PBEsol run on Al1 Ba1 O6 Sr1 Ta1 (space group F-43m) finished: static dielectric constant κ = 24.5
HSE06+D3 run on alpha-oxygen finished: calculated VBM–CBM gap = 4.30 eV
MACE-MPA-0 (machine-learned potential) run on Cd1 O6 Pt1 Sn2 (space group Cmmm) finished: frequency of the lowest Γ-point optical mode (negative values denote imaginary frequencies) = 54.39 cm^-1
optB88-vdW run on Mo2 Re1 S3 Se2 Te1 (space group Cm) (remark: doubtful: it includes the strain energy of another functional's geometry) finished: E_mix (ref. Mo3S3Se2Te and Re3S3Se2Te, both Cm) = 25.55 meV/atom
PBEsol run on ordered BaPdSi0.5Ge2.5 (space group Amm2), sheared by +1.2% between the [010] and [100] axes finished: frequency of the lowest Γ-point optical mode (negative values denote imaginary frequencies) = 83.19 cm^-1
SCAN run on TlCdRhI6 (space group P312) finished: calculated Eg (direct) = 1.583 eV
r²SCAN run on N2 V1 Zr1 (space group Pmma), with the lattice vectors of ZrTiN2 finished: mean nearest-neighbour distance = 2.210 Å, average nearest-neighbor distance at the 6-coordinate V site = 2.218 Å
r²SCAN run on Fe1 Nb2 O9 Sr3 (space group P-3m1) (remark: without LO-TO splitting) finished: highest phonon wavenumber at q = 0 (without LO–TO splitting) = 781 cm^-1
PBEsol run on ordered Cd0.75Hg0.25Te (space group R3m) (remark: without LO-TO splitting) finished: highest phonon wavenumber at q = 0 (without LO–TO splitting) = 155 cm^-1
PBEsol run on niobium diarsenide (NbAs2) (space group C2/m) finished: calculated VBM–CBM gap = 0.00 eV [expt.: band gap = 0 eV (a metal, no gap)]
WC run on In2 N1 Ti6 (space group Fm-3m) finished: average volume per atom = 15.8 Å³ per atom
r²SCAN run on ordered NbSe0.75S0.25 (space group P-6m2), P = 15 GPa finished: average volume per atom = 16.1 Å³ per atom
HSE06 run on ordered Mo0.5W0.5Ge2 (space group Cmmm) finished: N(E) within ~0.4 eV of EF = 0.125 states/eV per atom, highest Gamma-point phonon wavenumber of the calculated cell = 280.6 cm^-1, E_mix (ref. WGe2 and MoGe2, both I4/mmm) = -2.280 meV/atom
r²SCAN run on Ba2Rh2Zn (space group R-3m), -1.6% biaxial strain in the (0001) plane (remark: doubtful: two programs disagree under PBEsol) finished: elastic strain energy = 7.500 meV/atom
PBEsol run on Cd3PFI2 (space group Pm) (remark: doubtful) finished: reciprocal of the direction-averaged inverse hole effective mass = 0.298 m_e
GLLB-SC run on Ba1 Ge1 S2 (space group Pm) finished: CBM effective mass = 0.68 m_e
PBEsol run on Be1 Te4 Zn3 (space group P-43m) finished: static dielectric constant κ = 10.7
TPSS run on indium(III) phosphide (InP) (space group P42/mnm) finished: calculated Eg (direct) = 0.750 eV [expt.: InP (sphalerite, F-43m): band gap = 1.35 eV (at Γ)]
PBEsol run on Al2 Cu1 Rh1 (space group P4/mmm) finished: average volume per atom = 13.1 Å³ per atom
MACE-MPA-0 (machine-learned potential) run on Rh4 Ti1 (space group I4/mmm) finished: G_VRH = 80.54 GPa, VRH-averaged elastic modulus E = 214.8 GPa, C11 = 353.8 GPa, C12 = 110.9 GPa, C13 = 180.9 GPa, C33 = 282.7 GPa
MACE-MPA-0 (machine-learned potential) run on beta-cristobalite SiO2 (space group I-42d), +4.5% biaxial strain in the (110) plane finished: elastic strain energy = 17.08 meV/atom, mean in-plane normal stress in the tension-positive convention = 3.724 GPa
SevenNet-0+D3(BJ) (machine-learned potential) run on Ag1 Cs3 Rb2 Sb2 (space group R-3m) finished: bulk modulus K = 15 GPa
PBEsol run on cobalt phosphosulphide (CoPS) (space group P213) finished: calculated VBM–CBM gap = 1.12 eV [expt.: CoPS (pyrite-type derivative, tetragonal): band gap = 0.4 eV (298 K)]
TASK run on Cs2NaInBr4 (space group P2/m) finished: calculated Eg (direct) = 4.622 eV
HSE06+D3(BJ) run on ordered TlOCl0.5I0.5 (space group Pmm2), +2.4% (001) biaxial strain finished: calculated VBM–CBM gap = 0.71 eV
WC run on ordered Ba0.5Ca0.5 (space group Cmmm) (remark: without LO-TO splitting) finished: highest phonon wavenumber at q = 0 (without LO–TO splitting) = 132 cm^-1
PBEsol run on ordered AgIn0.5Ga0.5O2 (space group Pmma) finished: calculated VBM–CBM gap = 0.33 eV
r²SCAN run on ordered Hf0.5Zr0.5V5 (space group C2/m), +1.6% (001) biaxial strain finished: frequency of the lowest Γ-point optical mode (negative values denote imaginary frequencies) = -93.62 cm^-1
PET-MAD-S 1.6 (machine-learned potential) run on Cu1 La1 P1 (space group I41md) finished: C44 = 50.88 GPa, VRH Poisson's ratio = 0.274, polycrystalline longitudinal sound velocity = 4.852 km/s, transverse sound velocity vt of the polycrystalline aggregate = 2.709 km/s, Debye temperature from elastic wave velocities = 331.0 K
r²SCAN run on I4 In1 K2 Na1 (space group P2/m), +1.5% strain applied along the [010] axis finished: calculated VBM–CBM gap = 3.12 eV
PBEsol+DMFT run on HfVGe (space group P4/nmm) finished: largest screened d-shell local moment in the paramagnetic phase = 0.170 μ_B, max. instantaneous d moment = 1.851 μ_B, quasiparticle mass enhancement 1/Z = 1.213
PBEsol run on RuPtCoNi5 (space group P4/mmm) finished: transverse sound velocity vt of the polycrystalline aggregate = 3.082 km/s, Debye temperature from elastic wave velocities = 455.2 K